Computed values

Compound, Symmetry, System, observed, Functional, Remark, Volume [Å³ per atom]
BiSbAs2O10, P-1, -1% biaxial strain in the (100) plane, -, DFT-PBE, -, 14.6
Mg₂SO, P4/mmm, (001)-plane biaxial strain: +1%, -, PET-MAD-S 1.6+D3(BJ) (machine-learned potential), -, 13.8
LaTaN₂F₂, Cmc2₁, -, -, CHGNet 0.3.0 (machine-learned potential), -, 15.2
ordered Cd₀.₅Zn₀.₅Se, P3m1, -, -, DFT-r2SCAN, -, 25.7
Ga3AlN3P, P3m1, -, -, PET-MAD-S 1.6 (machine-learned potential), -, 13.1
PbSi₅N₈, Pm, -, -, PET-OMat-S (machine-learned potential), -, 11.6
HfNb₂TiO₈, Cmm2, -, -, DFT-PBEsol, -, 11.6
PdNi₃Ge₄, Pm, (010)-plane biaxial strain: -1.6%, -, DFT-PBEsol, -, 13.6
quartz-type gallium(III) phosphate, -, under uniaxial strain of -1% in the [112̄0] direction, "unstrained GaPO4 (P3121): volume = 12.74 Å³/atom (293 K, diffraction)", DFT-PBE, -, 13.5
Si5Ge7, Cm, -, -, GFN1-xTB (tight binding), -, 23.2
NbSiC₂, P3m1, (0001)-plane biaxial strain: +1%, -, PET-OMAD-S (machine-learned potential), -, 12.3
PbSi3Ge4, Amm2, -, -, SevenNet-0 (machine-learned potential), -, 24.6
Ti₂TaCu₃, P3m1, under 15 GPa pressure, -, DFT-PBEsol, -, 13.2
ordered Al₀.₇₅Ga₀.₂₅P, P4̄3m, under uniaxial strain of -0.75% in the [001] direction, -, PET-OMat-S (machine-learned potential), -, 20.8
L10-ordered MnGa, -, spin polarisation off, -, TPSS, -, 12.1
cubic monostrontium ruthenate, -, under 2.5 GPa pressure, SrRuO3 (Pnma) at ambient pressure: volume = 12.08 Å³/atom (diffraction), DFT-r2SCAN, doubtful, 12.1